First-principles data

| Crystal | Space group | Case | Theory | Remark | Result | expt. |
|---|---|---|---|---|---|---|
| InSbO3 | R-3 | freestanding sheet, 2 ML | MS0 | doubtful | effective mass of electrons 1.33 mₑ | - |
| Sn2Ge2S3Se5 | Pm | freestanding sheet, 3 ML | HSEsol | doubtful | ionization potential (IP) 6.62 eV | - |
| (101) LaTi2Ga4 surface | I4/mmm | 12.7 Å slab | r²SCAN+SOC | - | vacuum work function 4.39 eV | - |
| La2IrPt3Ga4 | C222 | Pb substituting for Ga (site 2 of 3), 1 in 12 | r²SCAN | - | electronic density of states near the Fermi level (within about 0.4 eV) 0.505 states/eV per atom | - |
| chalcopyrite AgTlS2 | - | - | PET-MAD-S 1.6 (machine-learned potential) | - | elastic stiffness constant C44 20.00 GPa; Voigt-Reuss-Hill Poisson ratio ν_VRH 0.389; polycrystalline longitudinal sound velocity 3.382 km s⁻¹; polycrystalline transverse sound velocity 1.439 km s⁻¹; θ_D from elastic constants 164.2 K | - |
| BaLa2Se3 | P-3m1 | - | LDA | - | electronic density of states near the Fermi level (within about 0.4 eV) 0.481 states/eV per atom | - |
| ZrTe3 | P21/m | Hf_Zr, on 1 of 8 sublattice sites | rVV10 | doubtful | electronic density of states near the Fermi level (within about 0.4 eV) 0.338 states/eV per atom | - |
| Pb2RuBiO6 | - | (001) film, about 8 Å thick (on the ordered crystal's own axes), with Sn for the outermost Pb | HISS | - | largest local magnetic moment (spin contribution) 1.601 μ_B | - |
| LuIr3B2 | P6/mmm | - | r²SCAN | - | lattice parameter a 5.422 Å; c 3.102 Å | - |
| Ta3Mo2 | P4/mmm | neutral V_Mo (site 2 of 2), supercell size: 40 atoms | r²SCAN+D3(BJ) | - | electronic density of states near the Fermi level (within about 0.4 eV) 0.859 states/eV per atom | - |
| Ca3ZnAl3Ge2 | P-62m | neutral V_Ca, relative to the pure elements, supercell of 27 atoms | optB86b-vdW | doubtful: it includes the strain energy of another functional's geometry | E_form 2.52 eV | - |
| (11-20) CaYPd4Al2 surface | P-6m2 | 10.8 Å slab | HSE06 | doubtful: it includes the strain energy of another functional's geometry | surface energy 1.23 J m⁻² | - |
| PtAg3 | C2/m | - | r²SCAN+SOC | doubtful: it includes the strain energy of another functional's geometry | formation energy -0.01 eV atom⁻¹ | - |
| In4Ga3As2Sb5 | P1 | neutral V_As (next to 4 Ga and 2 In), supercell size: 28 atoms | LDA | - | electronic density of states near the Fermi level (within about 0.4 eV) 0.454 states/eV per atom | - |
| LaPtInGa2 | P4/nmm | neutral V_La, relative to the pure elements, supercell of 30 atoms | r²SCAN | - | E_form 4.29 eV | - |
| HfSn3S4Se4 | Cm | sheet, 2 layers | HSEsol+SOC | - | E_vac − E_CBM 5.69 eV | - |
| VIr3 | Pm-3m | Sb_V, on 1 of 8 sublattice sites | HSEsol | - | electronic density of states near the Fermi level (within about 0.4 eV) 0.348 states/eV per atom | - |
| MgLuAlO4 | R3m | neutral O vacancy (next to 1 Al), 28-atom cell | HISS | doubtful | computed widest band gap in the vicinity of the Fermi level 3.251 eV | - |
| Mg2Pt6B | Fm-3m | Cd substituting for Mg, 1 in 8 | optB86b-vdW | - | electronic density of states near the Fermi level (within about 0.4 eV) 0.498 states/eV per atom | - |
| TiTa2Ru6Al3 | P-3m1 | neutral V_Ru (next to 4 Al and 4 Ta), supercell size: 36 atoms | PBEsol | - | electronic density of states near the Fermi level (within about 0.4 eV) 0.495 states/eV per atom | - |
| RhGeTe | Pbca | (010) surface, 9.6 Å film | HISS | doubtful | vacuum work function 4.75 eV | - |
| (010) Mg2CdZnO4 surface | Cm | 8.3 Å slab | HSE06 | - | ionization potential (IP) 6.46 eV | - |
| Y2Pt9Sb | P4/mmm | Bi substituting for Sb, 1 in 4 | SevenNet-0 (machine-learned potential) | - | energy of substitution 0.67 eV | - |
| YAl3C3 | P63/mmc | Ge_Al (3-fold site), on 1 of 24 sublattice sites | r²SCAN | - | energy of substitution 2.04 eV | - |
| (100) ScZrTiAl surface | P4/nmm | 4.2 Å slab | r²SCAN+SOC | - | vacuum work function 3.26 eV | - |
| cubic SmH2 | - | - | PBEsol | - | atomic volume 13.5 Å³/atom | volume 12.95 Å³/atom (diffraction) |
| Zr3Fe3NiGe2 | P31m | - | HISS | - | electronic density of states near the Fermi level (within about 0.4 eV) 0.278 states/eV per atom; spin polarization near E_F 11.75 %; largest local magnetic moment (spin contribution) 3.260 μ_B | - |
| BaCaPdAg | C2 | - | r²SCAN | - | lattice parameter a 4.298 Å; lattice parameter b 11.60 Å; c 4.672 Å; crystallographic density D_x 5.586 g/cm³; average nearest-neighbor distance 2.994 Å; average distance d_avg from Ca to the 7 nearest atoms 3.248 Å | - |
| Al2SSe2 | I41md | neutral V_S, relative to the pure elements, supercell of 30 atoms | r²SCAN | - | E_form 3.69 eV | - |
| Cs4AuBr3 | Cmmm | Se substituting for Br (site 1 of 2), 1 in 12 | LC-ωPBE | - | M_tot per cell 1 μ_B | - |
| ZrTi3N | Pm-3m | neutral N vacancy, 35-atom cell, from the pure elements | r²SCAN | - | E_form 3.98 eV | - |
| Ti4NiZn | P4/mmm | - | WC | - | electronic density of states near the Fermi level (within about 0.2 eV) 0.829 states/eV per atom | - |